Calculations on rhombohedral gallium tin iodide Ga2SnI6 (R3) with B3PW91 yield a calculated minimum vertical band gap of 3.042 eV. Calculations on monoclinic CoNiCu4Al4 intermetallic (Cm) (P = 3 GPa) with vdW-DF3-opt1 yield an electronic DOS in a window of about ±0.2 eV centered on the Fermi energy of 0.520 states/eV per atom. Calculations on Ca2HgO2I2 (C2/m) with r2SCAN yield a mean atomic volume of 24 Å3/atom. With HLE17, we obtain for Bi2O2Se (I4/mmm) (-1.6% uniaxial strain along [100]) a directionally averaged hole effective mass (harmonic mean) of 0.556 m₀. Experiment gives unstrained Bi2O2Se (I4/mmm) a hole mass of 0.3 m_e (single crystal, transverse, ARPES). Calculations on orthorhombic strontium platinum oxide SrPtO3 (Cmcm) with r2SCAN yield a ΔH_f of -1.7 eV per atom. With optB86b-vdW, we obtain for Ga7Ge5 (Cm) an electronic DOS in a window of about ±0.4 eV centered on the Fermi energy of 0.440 states/eV per atom. With rev-vdW-DF2, we obtain for monoclinic NbPt2Se4Te2 (Cm) (+1% axial strain in the [010] direction) an electronic DOS in a window of about ±0.2 eV centered on the Fermi energy of 0.483 states/eV per atom, an E(ε) − E(0) of 0.639 meV/atom and a σ_uniaxial (tensile > 0) of 0.858 GPa. Calculations on trigonal ZrTaNi2Au2Al2 (P3m1) with PET-OMat-S (machine-learned potential) yield a minimum optical phonon frequency ω_min at the Γ point (imaginary modes negative) of 81.48 cm-1.